Computed values

crystal & symmetry & system & theory & volume [Å³/atom] & measured \\
\hline
orthorhombic nickel germanide & Pnma, orthorhombic & - & LDA & 12.7 & volume 13.40 Å³/atom (diffraction) \\
W2SSe3 & P-6m2 & -1% uniaxial strain along [11-20] & GFN1-xTB (tight binding) & 18.2 & - \\